* YFeIrSi₂ (space group I4̄m2, No. 119), -1% (001) biaxial strain: MACE-MPA-0 (machine-learned potential) atomic volume 16 Å³ per atom
* 1T-niobium(IV) selenide: HSE06+D3(BJ) atomic volume 20 Å³ per atom [lab value: NbSe2 (P-6m2): volume = 21.56 Å³/atom (diffraction)]
* Fe₆AlGe (space group P4/mmm, No. 123): PET-OMat-S (machine-learned potential) atomic volume 12 Å³ per atom
* LiNbIrAl (space group F4̄3m, No. 216): r²SCAN atomic volume 14 Å³ per atom
* YCuPbS₃ (space group P2₁/m, No. 11): SG4 atomic volume 21 Å³ per atom
* BaCaAl₂Bi₄ (space group Imma, No. 74): GGA-PBEsol atomic volume 29 Å³ per atom
* Ca5P8 (space group C2/m), -1% biaxial strain in the (001) plane: SevenNet-0 (machine-learned potential) atomic volume 22 Å³ per atom
* CdZnTe₂ (space group P4/mmm, No. 123): PET-OMAD-S (machine-learned potential) atomic volume 25 Å³ per atom
* HfFe₂B₂ (space group I4/mmm, No. 139), +1.5% (001) biaxial strain: MACE-MPA-0 (machine-learned potential) atomic volume 11 Å³ per atom
* cesium tin triiodide (CsSnI₃) (space group Cmcm, No. 63): HSE atomic volume 46 Å³ per atom [lab value: CsSnI3 (Pnma): volume = 43.59 Å³/atom (300 K, diffraction)]
* CaCuO₂ (space group P2₁/m, No. 11), external pressure of 2 GPa: r2SCAN+D3(BJ) atomic volume 12 Å³ per atom
* Mn₂Cr₃GaS₈ (space group R3̄m, No. 166): GGA-PBEsol (remark: not the ground state) atomic volume 18 Å³ per atom
* GaAl2N3 (space group P3m1): GGA-PBEsol atomic volume 11 Å³ per atom
* Ni2CuIn (space group P4/mmm): PET-OMat-S (machine-learned potential) atomic volume 13 Å³ per atom
* Ga₆O (space group R3̄m, No. 166): DFT-LDA atomic volume 20 Å³ per atom
* BaYSe2H (space group P4/mmm): CAM-B3LYP atomic volume 27 Å³ per atom